At the r²SCAN level, TiNi$_{4}$ (space group I4/m) shows an a-axis lattice constant of 5.639 Å, a cell length c of 3.550 Å, a crystal density of 8.315 g/cc, an average nearest-neighbor distance of 2.453 Å and a Ni–neighbour distance averaged over the 12 closest atoms of 2.515 Å.

At the r²SCAN level, Al$_{4}$NP$_{2}$As (space group R3m) (under 6 GPa pressure) shows an a-axis lattice constant of 3.647 Å, a cell length c of 36.22 Å, a crystal density of 3.090 g/cc, an average nearest-neighbor distance of 2.171 Å and an average distance from the Al site to the atoms in its nearest-neighbour shell of 2.241 Å.

According to r²SCAN, Li$_{7}$TaO$_{6}$ (space group R3) (+2.4% equibiaxial strain in (0001)) has an a-axis lattice constant of 5.648 Å, a cell length c of 14.34 Å, a crystal density of 4.093 g/cc, an average nearest-neighbor distance of 1.947 Å, a shortest Ta–neighbor distance in the first coordination shell of 1.985 Å and a maximum distance from Ta to its first-shell neighbors of 2.039 Å.

At the GGA-PBEsol level, Ca$_{2}$Rh (space group I4/mcm) shows an a-axis lattice constant of 6.940 Å, a cell length c of 6.158 Å, a crystal density of 4.099 g/cc and an average nearest-neighbor distance of 2.969 Å.

According to r²SCAN, ZrRuNiIn (space group F-43m) has an a-axis lattice constant of 6.381 Å, a crystal density of 9.350 g/cc and an average nearest-neighbor distance of 2.763 Å.

According to HSE, CsCuTe (space group P21/m) has an a-axis lattice constant of 5.830 Å, a b of 16.64 Å, a cell length c of 5.427 Å, a crystal density of 4.089 g/cc, an average nearest-neighbor distance of 2.945 Å and a Te–neighbour distance averaged over the 2 closest atoms of 2.459 Å.

At the r²SCAN level, CoPdAg$_{2}$In (space group P3m1) shows an a-axis lattice constant of 4.287 Å, a cell length c of 5.727 Å, a crystal density of 9.036 g/cc, an average nearest-neighbor distance of 2.670 Å, a shortest In–neighbor distance in the first coordination shell of 2.784 Å and a maximum distance from In to its first-shell neighbors of 3.169 Å.

Experiment gives unstrained In2Te (phase not stated) a density of 6.47 g/cm³. According to GGA-PBEsol, In2Te (space group C2/m) (-3% biaxial strain in the (001) plane) has an a-axis lattice constant of 12.57 Å, a b of 4.217 Å, a cell length c of 6.473 Å, a crystal density of 6.954 g/cc, an average nearest-neighbor distance of 2.993 Å and a shortest In–neighbor distance in the first coordination shell of 2.979 Å.

At the r²SCAN level, Ca$_{2}$HgGe (space group I4/mmm) shows an a-axis lattice constant of 5.249 Å, a cell length c of 7.335 Å, a crystal density of 5.807 g/cc, an average nearest-neighbor distance of 3.202 Å and a Ca–neighbour distance averaged over the 8 closest atoms of 3.202 Å.

At the r²SCAN level, Li$_{2}$MgZnN$_{2}$ (space group R3m) shows an a-axis lattice constant of 3.476 Å, a cell length c of 16.98 Å, a crystal density of 3.689 g/cc, an average nearest-neighbor distance of 2.090 Å, a shortest Zn–neighbor distance in the first coordination shell of 2.097 Å and a maximum distance from Zn to its first-shell neighbors of 2.423 Å.

According to r²SCAN, HfZrIn (space group P4/nmm) (-1.2% equibiaxial strain in (110)) has an a-axis lattice constant of 4.202 Å, a cell length c of 7.732 Å, a crystal density of 9.358 g/cc, an average nearest-neighbor distance of 2.955 Å, a shortest Hf–neighbor distance in the first coordination shell of 2.941 Å and a maximum distance from Hf to its first-shell neighbors of 3.320 Å.

In the lab, MoC (phase not stated) at ambient pressure shows a density of 9159 kg/m³. At the r²SCAN level, MoC (molybdenum monocarbide) (space group Cmcm) (under 4 GPa pressure) shows an a-axis lattice constant of 3.014 Å, a b of 9.756 Å, a cell length c of 2.978 Å, a crystal density of 8.187 g/cc, an average nearest-neighbor distance of 2.124 Å and a shortest Mo–neighbor distance in the first coordination shell of 2.124 Å.

According to r²SCAN, MgAgAl$_{4}$ (space group C2/m) (+2.4% equibiaxial strain in (001)) has an a-axis lattice constant of 5.107 Å, a b of 8.885 Å, a cell length c of 4.908 Å, a crystal density of 3.820 g/cc, an average nearest-neighbor distance of 2.832 Å and a shortest Al–neighbor distance in the first coordination shell of 2.819 Å.

At the r²SCAN level, CoCuAl (space group I4mm) (-3.6% uniaxial deformation along [110]) shows an a-axis lattice constant of 2.776 Å, a cell length c of 8.906 Å, a crystal density of 7.235 g/cc, an average nearest-neighbor distance of 2.397 Å, a shortest Cu–neighbor distance in the first coordination shell of 2.454 Å and a maximum distance from Cu to its first-shell neighbors of 2.944 Å.

According to r²SCAN, BaCa$_{2}$P$_{2}$ (space group P-3m1) has an a-axis lattice constant of 4.772 Å, a cell length c of 7.852 Å, a crystal density of 2.997 g/cc and an average nearest-neighbor distance of 2.982 Å.

At the HSE level, Al4N3P (space group Pm) shows an a-axis lattice constant of 5.286 Å, a b of 3.274 Å, a cell length c of 5.749 Å, a crystal density of 3.020 g/cc, an average nearest-neighbor distance of 1.943 Å and an interaxial angle β in the conventional cell of 90.56 degrees.

At the r²SCAN level, RbIn$_{2}$TlSe$_{4}$ (space group P-6m2) shows an a-axis lattice constant of 4.069 Å, a cell length c of 15.63 Å, a crystal density of 6.191 g/cc, an average nearest-neighbor distance of 2.933 Å, a shortest Se–neighbor distance in the first coordination shell of 2.791 Å and a maximum distance from Se to its first-shell neighbors of 2.795 Å.

At the r²SCAN level, PdPtAgGa (space group I4/mmm) (+2% equibiaxial strain in (001)) shows an a-axis lattice constant of 4.208 Å, a cell length c of 13.98 Å, a crystal density of 12.85 g/cc, an average nearest-neighbor distance of 2.659 Å, a shortest Pd–neighbor distance in the first coordination shell of 2.621 Å and a maximum distance from Pd to its first-shell neighbors of 3.055 Å.

At the r²SCAN level, RbSiH$_{2}$ (space group C2) (+2% equibiaxial strain in (100)) (remark: doubtful: two programs disagree under PBEsol) shows an a-axis lattice constant of 11.72 Å.

At the r²SCAN level, MgCuO2 (space group Cmme) shows an a-axis lattice constant of 6.026 Å, a b of 8.223 Å, a cell length c of 3.024 Å, a crystal density of 5.313 g/cc, an average nearest-neighbor distance of 2.005 Å and a shortest Cu–neighbor distance in the first coordination shell of 1.946 Å.

At the r²SCAN level, VWAl (space group I4mm) shows an a-axis lattice constant of 3.211 Å, a cell length c of 8.567 Å, a crystal density of 9.841 g/cc and an average nearest-neighbor distance of 2.638 Å.

According to r²SCAN, Be$_{2}$SSe (space group P-4m2) has an a-axis lattice constant of 3.551 Å, a cell length c of 5.018 Å, a crystal density of 3.388 g/cc, an average nearest-neighbor distance of 2.155 Å, a shortest Be–neighbor distance in the first coordination shell of 2.136 Å and a maximum distance from Be to its first-shell neighbors of 2.213 Å.

As measured, unstrained AgZn2GaSe4 (I-42m) has a = 5.724, c = 11.337 Å (polycrystal, powder X-ray diffraction). At the HSE level, AgZn$_{2}$GaSe$_{4}$ (space group I-42m) (-2.4% uniaxial deformation along [110]) shows an a-axis lattice constant of 5.783 Å, a cell length c of 11.43 Å, a crystal density of 5.425 g/cc, an average nearest-neighbor distance of 2.455 Å, a shortest Zn–neighbor distance in the first coordination shell of 2.467 Å and a maximum distance from Zn to its first-shell neighbors of 2.481 Å.

According to r²SCAN, Sc3GaAlN5 (space group R3m) (+3% uniaxial strain along [0001]) has an a-axis lattice constant of 3.288 Å, a cell length c of 42.33 Å, a crystal density of 3.791 g/cc, an average nearest-neighbor distance of 2.017 Å, a shortest N–neighbor distance in the first coordination shell of 1.917 Å and a maximum distance from N to its first-shell neighbors of 2.163 Å.